Computed values

DFT (PBE) gives orthorhombic Ca$_3$Fe$_3$Sb$_4$ (Fdd2, no. 43) a net spin moment of 0.0 Bohr magnetons per atom.
DFT (PBEsol) gives monoclinic PtZnZr$_4$ (C2/m, no. 12) (-1% biaxial strain parallel to (001)) a lattice parameter a of 11.21 Å, a cell length b of 3.279 Å, a unit-cell edge length c of 6.588 Å, a D$_{calc}$ of 8.943 g/cc, a ⟨d$_{NN}$⟩ of 2.850 Å and a shortest Zn nearest-neighbour distance of 2.859 Å.
hybrid DFT (HSE06) gives a nanosheet of ordered SnSe$_{0.5}$Te$_{0.5}$ an electron affinity of 3.2 eV.
DFT (LDA) predicts that hexagonal C$_2$SiZr (P6$_3$mc, no. 186) has a ΔE$_f$ of 0.0 eV per atom.
DFT (LDA) gives h-BN (P63/mmc) (-1.5% biaxial strain in the (0001) plane) a calculated bandgap energy of 3.5 eV. When unstrained BN (h-BN, P63/mmc) is measured, the band gap is 6.1 eV.
optB86b-vdW gives hexagonal CGeSn$_2$ (P6$_3$mc, no. 186) (-1% biaxial strain parallel to (0001)) a DOS within ~0.2 eV of E$_F$ of 0.246 states/eV per atom.
DFT (r2SCAN) predicts that monoclinic CuLaSTe (P2$_1$/c, no. 14) (-1.5% biaxial strain parallel to (010)) has an average electron effective mass of 0.38 m_e.
DFT (PBEsol) gives hcp Cd (-4.5% biaxial strain parallel to (0001)) (remark: doubtful) a distance from Cd to its farthest first-shell neighbor of 3.338 Å and a lattice strain Δd/d$_0$ of the (0001) planes of 3.852 %.
DFT (PBEsol) predicts that Hf4NbN5 (I4/mmm) has a mean atomic volume of 11 Å³/atom.
PBE+D3(BJ) predicts that triclinic PtSSe (P1, no. 1) has a D$_{calc}$ of 9.149 g/cc, a ⟨d$_{NN}$⟩ of 2.439 Å, a lattice parameter a of 5.999 Å, a cell length b of 6.020 Å and a unit-cell edge length c of 7.354 Å.
DFT (r2SCAN) gives B2 MgLu (Pm-3m) a mean atomic volume of 26 Å³/atom. In experiments on it, the volume is 25.89 Å³/atom (diffraction).
DFT (LDA) predicts that tetragonal Ag$_2$Al$_2$Sr (I4/mmm, no. 139) (remark: without LO-TO splitting) has a top zone-centre optical mode of 314 1/cm.